Computed values

Task: estimate the DFT-PBEsol result for the Hf-Ru-Cu compound Hf$_{2}$RuCu in Fm$\bar{3}$m.
Answer: bulk elastic modulus 174 GPa

Task: estimate the DFT-r2SCAN result for the Au-Ag-Cu compound Au$_{3}$AgCu$_{2}$ in P4/mmm.
Answer: electron-phonon resistivity at 300 K 3.1 μΩ cm

Task: estimate the DFT-HSE06 result for the Hf-Rh-Pt-Ga compound HfRhPtGa in I$\bar{4}$m2.
Answer: heat of formation -1.12 eV/atom

Q: What does DFT-r2SCAN give for RbLi2H3 in I4/mmm?
A: The ω$_{max}$(Γ) of the simulation cell is 1020 cm^-1.

Task: estimate the optB88-vdW result for Hf3TaC4 in Cmmm.
Answer: density of electronic states g(E) within roughly 0.2 eV on either side of the Fermi level 0.184 states/eV per atom

Task: estimate the DFT-HSE06 result for AlBP2 in P-4m2.
Answer: calculated minimum direct energy gap 1.291 eV

Q: What does MACE-MPA-0 (machine-learned potential) give for strontium niobium oxide (Sr$_{2}$NbO$_{4}$) in I4/mmm?
A: The isotropic shear modulus μ (Hill approximation) is 50.98 GPa, the VRH-averaged elastic modulus E is 133.7 GPa, the C$_{11}$ is 226.7 GPa, the C$_{12}$ is 45.35 GPa, the C$_{13}$ is 78.87 GPa and the C$_{33}$ is 201.0 GPa.

Q: What does LAK give for Ba$_{2}$O$_{4}$Si in I4/mmm?
A: The cell volume per atom is 14.4 Å^3/atom.
In the lab, Ba2O4Si (Pnma) shows a volume of 15.84 Å³/atom (diffraction).

Q: What does DFT-r2SCAN give for the Sc-In-Sn-Al compound ScInSnAl in P$\bar{1}$?
A: The density of electronic states g(E) within roughly 0.4 eV on either side of the Fermi level is 0.420 states/eV per atom.

Q: What does DFT (LDA) give for TiBiS2 in P-6m2 (+5.4% shear strain between [11-20] and [0001]) (remark: without LO-TO splitting)?
A: The highest optical phonon frequency at Γ is 426 cm^-1.

Q: What does PET-MAD-S 1.6 (machine-learned potential) give for the Ti-Pt-In compound Ti$_{6}$PtIn in Pm$\bar{3}$?
A: The bulk elastic modulus is 126 GPa.

Task: estimate the MS-B86bl result for As$_{4}$GaIn$_{4}$Sb in I$\bar{4}$m2 ((001) in-plane biaxial strain of +1.5%, no out-of-plane cell relaxation).
Answer: calculated E$_{gap}$ 0.00 eV

Task: estimate the rVV10 result for titanium tin selenide (TiSn$_{2}$Se$_{6}$) in C2/m (remark: without LO-TO splitting).
Answer: highest optical phonon frequency at Γ 243 cm^-1

Task: estimate the DFT-r2SCAN result for Mg2Zn2SSe3 in Pmm2.
Answer: ω$_{max}$(Γ) of the simulation cell 347.9 cm^-1

Task: estimate the r2SCAN+rVV10 result for Bi$_{3}$Rb$_{3}$SSe$_{3}$Te$_{2}$ in Cm.
Answer: electron effective mass m* 0.20 m_e

Q: What does DFT-PBEsol give for titanium indium oxide (Ti$_{6}$In$_{2}$O) in P$\bar{3}$m1?
A: The cell volume per atom is 15.7 Å^3/atom.

Task: estimate the DFT-HSE06 result for TaNi6In in P4/mmm.
Answer: calculated E$_{gap}$ 0.00 eV

Task: estimate the SevenNet-l3i5 (machine-learned potential) result for Ag$_{2}$Ba$_{2}$S$_{2}$Se in C2/m (remark: without LO-TO splitting).
Answer: highest optical phonon frequency at Γ 213 cm^-1

Task: estimate the PET-OMat-S (machine-learned potential) result for BaHBr2 in P2/m.
Answer: isotropic shear modulus μ (Hill approximation) 7.83 GPa, VRH-averaged elastic modulus E 21.13 GPa, Poisson's ratio (Hill) 0.350, isotropic aggregate V$_{P}$ 2.868 km s⁻¹, transverse sound velocity v$_{t}$ of the polycrystalline aggregate 1.379 km s⁻¹ and Debye temperature derived from elastic moduli 148.4 K

Task: estimate the PET-OMat-S (machine-learned potential) result for niobium molybdenum arsenide (NbMoAs$_{2}$) in Imm2.
Answer: bulk elastic modulus 170 GPa

Task: estimate the DFT-r2SCAN result for At$_{3}$Ga$_{2}$ in I4$_{1}$/amd (biaxial ε$_{∥}$ = +1.5%, (110) plane).
Answer: energy difference ΔE with respect to the unstrained lattice 1.344 meV atom⁻¹ and average in-plane stress (σ$_{xx}$ + σ$_{yy}$)/2 (tensile > 0) 0.364 GPa

Q: What does DFT (LDA) give for Hf3ZrRh2 in P4/mmm (remark: doubtful: it includes the strain energy of another functional's geometry)?
A: The heat of formation is -0.61 eV/atom.

Task: estimate the DFT-HSE06 result for B$_{2}$Nb$_{4}$SeSn in P$\bar{6}$m2.
Answer: cell volume per atom 15.6 Å^3/atom

Q: What does mTASK give for 2H-Se$_{2}$W (+3.6% shear deformation between [11$\bar{2}$0] and [0001])?
A: The calculated minimum direct energy gap is 1.706 eV.
Measurements on unstrained Se2W (P63/mmc) find a smallest direct gap of 1.62 eV (300 K, piezoreflectance).

Task: estimate the DFT-r2SCAN result for B2 CoAl in Pm-3m.
Answer: density of electronic states g(E) within roughly 0.4 eV on either side of the Fermi level 0.457 states/eV per atom

Q: What does RPA@r2SCAN give for BMg$_{3}$N$_{3}$ in P4/mmm?
A: The heat of formation is -0.97 eV/atom.

Task: estimate the DFT-r2SCAN result for Ni2GeO4 in Fd-3m (at 12 GPa).
Answer: maximum site-projected spin moment 1.665 μB
Experimentally, Ni2GeO4 (spinel, Fd-3m) at ambient pressure has an ordered moment of 2.2 μB (for Ni, neutron diffraction).

Task: estimate the DFT-r2SCAN result for the Sc-Ti-Re compound ScTiRe$_{4}$ in F$\bar{4}$3m.
Answer: mass per unit volume 13.94 g/cm3, nearest-neighbor distance averaged over all atoms 2.751 Å, lattice parameter a 7.364 Å and mean distance between the rhenium site and the 6 closest atoms 2.603 Å

Task: estimate the vdW-DF2 result for ordered MoSe$_{0.5}$Te$_{1.5}$ in Pm (+3% strain along [100], no Poisson relaxation).
Answer: calculated E$_{gap}$ 0.00 eV

Q: What does DFT (LDA) give for Bi4SOSe2Cl4 in Cm (+3% uniaxial strain along [001])?
A: The energy difference ΔE with respect to the unstrained lattice is 1.937 meV atom⁻¹ and the uniaxial stress (tension positive) is 0.853 GPa.

Task: estimate the rVV10 result for AlAsC$_{2}$Mo$_{4}$ in P$\bar{6}$m2 (lattice parameters set to Nb$_{4}$AlC$_{2}$As values).
Answer: density of electronic states g(E) within roughly 0.2 eV on either side of the Fermi level 0.686 states/eV per atom

Q: What does DFT-r2SCAN give for AgGaSe2 in P42/m?
A: The isotropic shear modulus μ (Hill approximation) is 4.06 GPa, the VRH-averaged elastic modulus E is 10.55 GPa, the C$_{11}$ is 13.61 GPa, the C$_{12}$ is 0.85 GPa and the C$_{13}$ is 4.42 GPa.